Computed values

Compound; Space group; Case; measured; Method; Remark; Heat of formation [eV atom⁻¹]
TiSnTe₄; No. 156; -; -; PET-OMat-S (machine-learned potential); doubtful: it includes the strain energy of another functional's geometry; -0.37
chalcopyrite AgAlS₂; No. 122; -; -; DFT-PBEsol; -; -0.76
TaNb2CN2; P3m1; -; -; r2SCAN+rVV10; doubtful: it includes the strain energy of another functional's geometry; -1.09
FePt3B2; Fmm2; -; -; DFT-PBE; -; 0.00
B2 ZrRh; -; -; -; vdW-DF-C09; -; -0.78
SrMgS2; R-3m; -; -; DFT-PBE; -; -1.72
HfMoRu2N2; P4mm; -; -; DFT (LDA); -; -0.05
GaLuO₃; No. 155; -; -; DFT-PBEsol; doubtful: it includes the strain energy of another functional's geometry; -2.65
LiCu₂Zn; No. 123; -; -; DFT-PBE; -; -0.11
SiGe; No. 164; -; -; DFT (LDA); -; 0.03
Cu₂HgPbTe₄; No. 121; -; -; PET-MAD-S 1.6 (machine-learned potential); -; -0.16
PtMoS₄; -; 2D sheet; -; BLYP; doubtful: it includes the strain energy of another functional's geometry; -0.19
AgIn; No. 166; -; -; DFT (r2SCAN); -; 0.02
BaPbZrNbO6; P4/nmm; -; -; MACE-MPA-0 (machine-learned potential); -; -2.72
ZrTiO4; P2/c; -; ZrTiO4 (orthorhombic alpha-PbO2 type, disordered, Pbcn): formation enthalpy = -2015 kJ/mol (powder, 298 K, oxide-melt solution calorimetry with tabulated oxide enthalpies); DFT-PBEsol; -; -3.30
Gd₃CSb; No. 221; -; -; DFT-PBE; -; -0.66
ScBiAl₂O₆; No. 123; -; -; DFT (LDA); -; -2.87
SnGe₂S₃; No. 164; -; -; DFT-PBE; -; -0.28
Co₂Al₁₃Sn; No. 38; -; -; DFT-PBEsol; doubtful: it includes the strain energy of another functional's geometry; 0.03
Cd3SSe2; Cm; -; -; SevenNet-0 (machine-learned potential); -; -0.63
CdHgS2; R3m; -; -; rSCAN; doubtful: it includes the strain energy of another functional's geometry; -0.49
RuCo₂Si₃; No. 123; -; -; DFT (r2SCAN); doubtful: it includes the strain energy of another functional's geometry; -0.39
Ba₂AlTaO₆; No. 123; -; -; DFT-PBE; -; -2.91
Y₆AlN₇; No. 12; -; -; DFT-PBE; -; -1.48